Be3(PO4)2·2H2O (C2/c): theory against experiment

Volume: experiment: 9.15 Å³/atom (diffraction) | calculated: the RPA on the volume (on r2SCAN's orbitals) 9.08 Å³/atom; r2SCAN+rVV10 8.91 Å³/atom; r²SCAN 9.11 Å³/atom